LDA predicts that YAuO2 (P63/mmc) (on the lattice of ScAuO2) has a theoretical min. direct gap of 1.924 eV.

HSE06@PBE gives K4ZnAs2 (R-3m) a theoretical min. direct gap of 1.398 eV.

WC predicts that TiSiC2 (R3m) has a theoretical min. direct gap of 1.357 eV.

PBEsol predicts that antifluorite Na2Te has a theoretical min. direct gap of 2.031 eV.

TASK gives stishovite (SiO2) (P42/mnm) (at 4 GPa) a theoretical min. direct gap of 8.015 eV. In the lab, SiO2 (P42/mnm) at ambient pressure shows an optical gap of 8.75 eV (single crystal, 290 K, optical absorption threshold).

GW (G0W0@PBE) predicts that ordered Ga0.5Al0.5N (P3m1) (+1% biaxial strain in the (0001) plane) has a theoretical min. direct gap of 4.223 eV.

SCAN predicts that B3 ZnO (-1.5% uniaxial strain along [111]) has a theoretical min. direct gap of 1.053 eV. In the lab, unstrained ZnO (zinc blende, F-43m) shows a band gap of 3.27 eV.

HSE06@PBE predicts that cadmoselite (CdSe) (-3% biaxial strain in the (0001) plane) has a theoretical min. direct gap of 1.361 eV. Experiment gives unstrained CdSe (hexagonal, P63mc) a band gap of 1.7 eV.

HSE06 gives rock-salt MgSe (Fm-3m) a theoretical min. direct gap of 3.631 eV. In the lab, MgSe (zinc blende, F-43m) shows a band gap of 4.05 eV (300 K).

PBE+D3 gives AlAs (+1.6% uniaxial strain along [001], other dimensions held) a theoretical min. direct gap of 1.745 eV. As measured, unstrained AlAs (F-43m) has a smallest direct gap of 3.0 eV (300 K).

PBEsol predicts that alpha-MgH2 (P42/mnm) has a theoretical min. direct gap of 4.411 eV.

r2SCAN predicts that GaBP2 (P3m1) (+1% biaxial strain in the (0001) plane) has a theoretical min. direct gap of 1.204 eV.

PBE gives α-AlH3 a theoretical min. direct gap of 2.282 eV. In the lab, it shows an optical gap of 3.72 eV (powder, UV-vis diffuse reflectance absorption edge).

HSE06 gives AlInN2 (R-3m) (on the lattice of ScInN2) a theoretical min. direct gap of 2.156 eV. Measurements on Al0.5In0.5N (alloy, wurtzite, P63mc) find an optical gap of 2.56 eV (film, sputtered on sapphire, degenerate n-type 10^20-10^21 cm-3, Burstein-Moss shifted).

PBEsol predicts that smithsonite (ZnCO3) has a theoretical min. direct gap of 4.539 eV.

PBE predicts that 2H-SiC (P63mc) has a theoretical min. direct gap of 3.928 eV. When SiC (3C, F-43m) is measured, the smallest direct gap is 6.0 eV (298 K).